First-principles data

crystal, symmetry, theory, V/N [Å^3/atom], experiment
LaIrSi3, "I4mm, #107", AM05, 18, volume 17.99 Å³/atom (diffraction)